First-principles data

| Crystal | Space group | Case | Theory | Remark | Result | expt. |
|---|---|---|---|---|---|---|
| Ge9C | R3m | - | PET-MAD-S 1.6 (machine-learned potential) | - | cell volume per atom 20.7 Å^3/atom | - |
| ordered Hg0.8Zn0.2Te | Imm2 | - | LDA | - | lattice parameter a 4.503 Å; b 22.50 Å; unit-cell parameter c 6.356 Å; crystal density 7.766 g/cm3; mean NN distance 2.718 Å | - |
| rock-salt InN | Fm-3m | - | optB86b-vdW | - | Poisson's ratio (Hill) 0.254; longitudinal sound velocity vl (polycrystalline) 6.007 km/s; S-wave velocity of the polycrystalline material 3.450 km/s; Debye temperature (elastic) 487.6 K | InN (wurtzite, P63mc): Debye temperature 660 K (calorimetric, calorimetry) |
| MgGeN2 | P3m1 | - | SevenNet-l3i5 (machine-learned potential) | - | cell volume per atom 12.3 Å^3/atom | - |
| CdSc2S4 | Ama2 | - | PBE | doubtful: it includes the strain energy of another functional's geometry | energy relative to the I-4 ordering -37.09 meV/atom | - |
| Ti3N2O3 | Cmcm | at 6 GPa | PBE | - | cell volume per atom 11.3 Å^3/atom | - |
| CoCuAl5 | Cm | - | SevenNet-l3i5 (machine-learned potential) | - | bulk modulus B0 111 GPa | - |
| zincblende BP | - | +3% biaxial strain in the (001) plane, other dimensions held | B3LYP | - | calculated min. direct gap 4.518 eV | BP (F-43m): smallest direct gap 4.25 eV (film, photo- and electroreflectance) |
| AlN | - | +2.4% biaxial strain in the (11-20) plane, other dimensions held | PBE0@PBE | - | calculated band gap 5.75 eV | unstrained AlN (P63mc): band gap 6.19 eV (7 K) |
| ordered PbHf0.5Ti0.5O3 | Pmm2 | - | MACE-MPA-0 (machine-learned potential) | - | softest optical mode frequency at q = 0 (negative if unstable) -48.27 cm⁻¹ | - |
| Ni2Ge | P63/mmc | on the lattice of Pd2Ge | PBEsol | - | calculated band gap 0.00 eV | - |
| YCo5 | P6/mmm | - | SevenNet-l3i5 (machine-learned potential) | - | E_form -0.15 eV per atom | - |
| Pt6ZnIn | P4/mmm | - | PBE | - | E_form -0.33 eV per atom | - |
| SnSi3O8 | C2 | - | PBEsol | - | E_form -2.50 eV per atom | - |
| FeSi-type RuSi | P213 | +2% biaxial strain in the (001) plane | PBEsol | doubtful: the gap is so narrow that the bands may be crossed or inverted | calculated min. direct gap 0.283 eV | unstrained RuSi (P213): band gap 0.31 eV (activated resistivity) |
| ordered AlTa0.5Nb0.5O4 | C2 | - | r2SCAN | - | crystal density 6.676 g/cm3; mean NN distance 1.843 Å; lattice parameter a 6.322 Å; b 10.10 Å; unit-cell parameter c 4.698 Å; conventional-cell β 130.9 degrees | - |
| ordered Mo0.5W0.5S2 | - | 2D sheet, +4.5% uniaxial strain in its plane, at right angles to a shortest lattice vector | LAK | - | effective mass of electrons 0.36 m₀ | - |
| Sr2FeNiO6 | P4/mmm | +3.38% shear strain between [001] and [100] | PBE | - | mean NN distance 2.051 Å; minimum first-shell coordination distance d_min of Ni 1.927 Å; maximum distance from Ni to its first-shell neighbors 1.943 Å | - |
| ZnTe | F-43m | - | GW (G₀W₀@PBE) | - | calculated min. direct gap 1.962 eV | band gap 2.26 eV (cubic, 300 K) |
| WSiC2 | P63mc | -3.6% biaxial strain in the (10-10) plane | PBEsol | - | N(E) within ~0.2 eV of EF 0.444 states/eV per atom | - |
| B2NSb | P3m1 | - | PBE | - | DOS at EF 0.230 states/eV per atom | - |
| FeCoPd2 | Cmmm | - | PBE | - | crystal density 10.00 g/cm3; mean NN distance 2.675 Å; lattice parameter a 5.374 Å; b 7.537 Å; unit-cell parameter c 2.685 Å; mean bond length between the Pd site and its 12 nearest neighbours 2.679 Å | - |
| SnZnO2 | Pm | - | PBE+D3(BJ) | - | lattice parameter a 4.780 Å; b 3.376 Å; unit-cell parameter c 11.07 Å; crystal density 6.036 g/cm3; mean NN distance 2.073 Å; conventional-cell β 93.30 degrees | - |
| Ti2InC MAX phase | - | +1.5% biaxial strain in the (11-20) plane, other dimensions held | PBEsol | - | mean NN distance 2.348 Å; minimum first-shell coordination distance d_min of C 2.115 Å; maximum distance from C to its first-shell neighbors 2.130 Å | - |
| Ta2O5 | Cmmm | -0.5% biaxial strain in the (001) plane | PET-OMat-S+D3(BJ) (machine-learned potential) | - | cell volume per atom 13.9 Å^3/atom | unstrained Ta2O5 (Pmmm): volume 12.73 Å³/atom (diffraction) |
| CdSnS2 | R3m | - | optB86b-vdW+U | - | calculated min. direct gap 0.908 eV | - |
| ordered ScIn0.5Ga0.5S3 | Cm | - | SevenNet-l3i5 (machine-learned potential) | - | E_form -1.19 eV per atom | - |
| ZrSi3O8 | C2 | +4.5% shear strain between [010] and [100] | PBEsol | - | mean NN distance 1.651 Å; minimum first-shell coordination distance d_min of O 1.618 Å; maximum distance from O to its first-shell neighbors 1.634 Å | - |
| Sr2CaHf3O9 | P4/mmm | at 4.5 GPa | LAK | - | calculated min. direct gap 4.936 eV | - |
| Sr3Hf2NbO9 | P-3m1 | - | SevenNet-0 (machine-learned potential) | - | Hill shear modulus 72.61 GPa; polycrystalline Young's modulus (Hill) 188.8 GPa; c11 248.7 GPa; c12 103.8 GPa; c13 119.1 GPa; c33 234.1 GPa | - |
| W4Se5Te3 | Cm | - | PBE+D3(BJ) | doubtful: the k-points may have missed a band edge, or a crossing of bands | effective mass of electrons 0.45 m₀ | - |
| WS2 | - | 2D sheet | LDA | without LO-TO splitting | maximum zone-center phonon frequency (no LO-TO splitting) 443 cm⁻¹ | - |